Computed values

| compound | symmetry | case | theory | remark | result | lab value |
|---|---|---|---|---|---|---|
| Cd2PCl | - | sheet, +0.8% uniaxial strain in its plane, at right angles to a shortest lattice vector | GGA-PBE | doubtful | work function Φ 4.58 eV | - |
| YSc₂GaN₄ (yttrium scandium gallium nitride) | I4/mmm | - | HSE | - | theoretical direct gap E_g,dir 1.584 eV | - |
| In₃Ga₂AlN₆ (indium gallium aluminum nitride) | P3m1 | - | GGA-PBEsol | - | volume per atom 13.2 Å3/atom | - |
| LaRu3Si2 | P6/mmm | +2.4% biaxial strain in the (0001) plane | LDA | - | density of states N(E) averaged over approximately E_F ± 0.2 eV 0.817 states/eV per atom | - |
| cubic BaTiO₃ | - | - | HSEsol | - | theoretical bandgap 3.08 eV | band gap = 3.41 eV (thermal gap from high-temperature equilibrium conductivity (above 600 C), conductivity minimum vs PO2) |
| As2 Ga5 P2 Sb1 | R3m | - | SevenNet-0 (machine-learned potential) | without LO-TO splitting | maximum zone-center phonon frequency (no LO-TO splitting) 336 cm⁻¹ | - |
| PtPdSe2S2 | - | sheet, +0.8% biaxial strain in its plane | GGA-PBE | doubtful | hole effective mass (harmonic mean over directions) 1.769 mₑ | - |
| K₃NaCo₂F₈ (potassium sodium cobalt fluoride) | P3̄m1 | - | r²SCAN | - | magnetization M 0.43 Bohr magnetons per atom | - |
| Cu2 N1 P1 Pb1 | P4/mmm | at a pressure of 4 GPa | GGA-PBE | - | volume per atom 15.6 Å3/atom | - |
| ScNb₂Ni₂O₉ (scandium niobium nickel oxide) | Cmc2₁ | - | PBE+U | - | volume per atom 12.7 Å3/atom | - |
| GaAlCO | P3m1 | - | MS2 | doubtful: the average over energy may be far from the value at the Fermi level itself, and can even change the other way | density of states N(E) averaged over approximately E_F ± 0.2 eV 0.103 states/eV per atom | - |
| Bi2 Br1 Cd2 I1 S4 | Cm | +1.2% biaxial strain parallel to (001) | PET-OMAD-S (machine-learned potential) | - | volume per atom 25.5 Å3/atom | - |
| intermetallic Cr₅Co₁₀In₄Bi | R3̄m | - | GGA-PBE | - | lattice constant a 4.249 Å; unit-cell parameter c 52.10 Å | - |
| Ca4 Ge1 N4 | P2₁/c | -1.5% biaxial strain parallel to (010) | r²SCAN | - | E_strained − E_unstrained 4.474 meV/atom; average in-plane normal stress (+ tensile, − compressive) -3.188 GPa | - |
| Al3 In5 N4 P4 | P3m1 | +3% biaxial strain parallel to (0001) | GGA-PBE | - | strain along the (0001) plane normal -1.992 % | - |
| In2GaAlO6 | P-6m2 | +1.6% uniaxial strain along [0001] | GGA-PBEsol | - | theoretical direct gap E_g,dir 2.045 eV | - |
| Mg₃P₂ (magnesium phosphide) | P3̄m1 | +1% biaxial strain in (0001), no Poisson relaxation | GGA-PBEsol | - | avg. NN distance r_NN 2.599 Å; minimum distance from P to its nearest neighbors 2.537 Å; maximum first-shell P–neighbour separation r_max 2.845 Å | - |
| Ba1 Hf1 O6 Sn1 Sr1 | Pmmm | uniaxial [010] strain of -1.6% | r²SCAN | - | maximum first-shell O–neighbour separation r_max 2.073 Å; ⟨ε_⊥⟩ 0.412 % | - |
| F1 I1 Pb1 | - | 2D slab | SevenNet-l3i5 (machine-learned potential) | without LO-TO splitting | maximum zone-center phonon frequency (no LO-TO splitting) 254 cm⁻¹ | - |
| L12 MnPt₃ | Pm3̄m | - | LDA | doubtful: it includes the strain energy of another functional's geometry | formation energy -0.19 eV atom⁻¹ | - |
| Mg3 Se1 Te2 | Imm2 | +2.25% biaxial strain parallel to (010) | r²SCAN | - | volume per atom 31.8 Å3/atom | - |
| ZnS (zinc sulfide) | P3m1 | -3% biaxial strain parallel to (0001) | Stillinger-Weber (force field) | - | volume per atom 19.3 Å3/atom | unstrained ZnS (10-layer polytype, P63mc): volume = 19.76 Å³/atom (diffraction) |
| ordered Sn₀.₅Si₀.₅O₂ | Cmmm | +2.4% biaxial strain parallel to (010) | GGA-PBEsol | - | volume per atom 10.4 Å3/atom | - |
| Re1 Se6 Te2 W3 | Pmm2 | - | PBE+D3(BJ) | - | volumetric mass density 9.682 g cm⁻³; avg. NN distance r_NN 2.554 Å; lattice constant a 3.339 Å; b-axis length 13.05 Å; unit-cell parameter c 5.772 Å; Re-site bond length averaged over the 6 nearest neighbours 2.525 Å | - |
| Pb3SnS2Se2 | Pmmm | -1% uniaxial strain along [100] | GGA-PBE | - | maximum first-shell Pb–neighbour separation r_max 3.076 Å; ⟨ε_⊥⟩ 0.303 % | - |
| Mn₃Sb (manganese antimonide) | Pm3̄m | - | GGA-PBEsol | doubtful | density of states N(E) averaged over approximately E_F ± 0.2 eV 0.387 states/eV per atom; average band velocity magnitude at E_F 2.312 10⁵ m/s; spin polarization P close to the Fermi level -9.36 % | - |
| Sc2GaAlO6 | Cm | -1% uniaxial strain along [010] | r²SCAN | - | maximum first-shell Sc–neighbour separation r_max 2.240 Å; ⟨ε_⊥⟩ 0.206 % | - |
| SnZnS₂ (tin zinc sulfide) | Pm | -1.5% biaxial strain parallel to (010) | LDA | - | volume per atom 22.6 Å3/atom | - |
| Au3Cd | Pm-3m | - | GGA-PBEsol | - | density of states N(E) averaged over approximately E_F ± 0.2 eV 0.311 states/eV per atom | - |
| ordered CuTe₀.₅Se₀.₅ | P6̄m2 | -2% biaxial strain parallel to (0001) | RPBE+D3 | - | volume per atom 18.8 Å3/atom | - |
| Mo1 S2 Se2 W1 | Cm | +1.5% biaxial strain in (100), no Poisson relaxation | PBE+D3(BJ) | doubtful | CBM effective mass 0.75 mₑ | - |
| CaSc₂NbO₆ (calcium scandium niobium oxide) | R32 | at a pressure of 3 GPa | GGA-PBE | - | ΔV/V_0 -2.658 % | - |